First-principles data

At the LDA level, rutile GeO2 (P42/mnm) (+1% uniaxial strain along [100]) shows a mean atomic volume of 9 Å^3/atom. In experiments on unstrained GeO2 (P42/mnm), the volume is 9.22 Å³/atom (diffraction).

At the PBE level, Cd5Se4Te (I-4m2) shows a mean atomic volume of 31 Å^3/atom.

At the PBE+U level, TlV$_3$O$_2$F$_6$ (P2$_1$/c, monoclinic) shows a mean atomic volume of 14 Å^3/atom.

According to optB88-vdW, Cs$_2$Pb$_2$Cl$_3$Br$_3$ (P-4m2, tetragonal) (-1% biaxial strain parallel to (001)) has a calculated E$_g$ of 1.6 eV. In the lab, unstrained CsPbBr1.5Cl1.5 (alloy, Pnma) shows a band gap of 2.72 eV.